Calculated properties

As measured, Ba2YNbO6 (Fm-3m) has a band gap of 3.8 eV (powder, diffuse reflectance). Ba2YNbO6 in Fm-3m was studied in PBEsol, where its theoretical energy band gap equals 3.04 eV.

the hafnium cadmium gallium nitride Hf4CdGaN2 in P-6m2 was studied in HSE06, where its theoretical energy band gap equals 0.00 eV.